{"formula": "BaTe4O9", "sg": "C2/c", "xc": "revPBE", "optical permittivity ε_opt": 4.05}
{"formula": "ZrSe3", "sg": "P21/m", "xc": "BLYP", "remark": "it relaxed far from the starting structure", "optical permittivity ε_opt": 5.26}
{"formula": "wurtzite zinc sulphide", "case": "structure from r2SCAN with the rVV10 vdW correction", "xc": "r2SCAN", "optical permittivity ε_opt": 5.38, "measured": "ZnS (ZnS type): electronic permittivity = 5.07"}
{"formula": "rock-salt calcium sulfide", "sg": "Fm-3m", "xc": "BLYP", "optical permittivity ε_opt": 4.80}
{"formula": "CsCl-type cesium bromide", "case": "structure from r2SCAN with the rVV10 vdW correction", "xc": "r2SCAN+rVV10 with independent particles and HSE06's gap", "optical permittivity ε_opt": 3.06, "measured": "electronic permittivity = 2.83 (low temperature)"}
{"formula": "antiferroelectric orthorhombic lead hafnate", "xc": "B3LYP", "optical permittivity ε_opt": 5.09}
{"formula": "trigonal selenium", "sg": "P3_221", "xc": "B3LYP", "remark": "it relaxed far from the starting structure", "optical permittivity ε_opt": 4.18, "measured": "electronic permittivity = 8 (in the basal plane, 298 K, crystalline)"}
{"formula": "Ca2AlTaO6", "sg": "P21/c", "xc": "r2SCAN0", "optical permittivity ε_opt": 3.65}
{"formula": "8H hexagonal perovskite LiBa4Ta3O12", "xc": "RPBE", "optical permittivity ε_opt": 4.55}
{"formula": "perovskite barium stannate", "xc": "r2SCAN+D3", "optical permittivity ε_opt": 4.32, "measured": "electronic permittivity = 3.3 (cubic perovskite, single crystal)"}
{"formula": "griceite (lithium fluoride)", "xc": "LDA", "optical permittivity ε_opt": 2.12, "measured": "electronic permittivity = 1.92 (rocksalt, long-wavelength electronic)"}
{"formula": "double perovskite strontium aluminum niobate", "case": "using r2SCAN+D4 cell and atomic positions", "xc": "r2SCAN", "optical permittivity ε_opt": 4.24}
{"formula": "barium azide", "sg": "P2_1/m", "case": "structure from r2SCAN with the rVV10 vdW correction", "xc": "r2SCAN", "optical permittivity ε_opt": 2.98}
{"formula": "Be2(BO3)(OH)", "sg": "Pbca", "case": "structure from r2SCAN with the rVV10 vdW correction", "xc": "r2SCAN", "optical permittivity ε_opt": 2.56}
{"formula": "cubic spinel cadmium chromite", "case": "lattice parameters and atomic positions from r2SCAN+U", "xc": "r2SCAN+U with independent particles and G0W0's gap", "optical permittivity ε_opt": 4.64, "measured": "electronic permittivity = 4.6 (cubic spinel, single crystal, infrared reflectivity fit)"}
{"formula": "Bi4Si3O12", "sg": "I-43d", "xc": "r2SCAN0", "optical permittivity ε_opt": 3.57}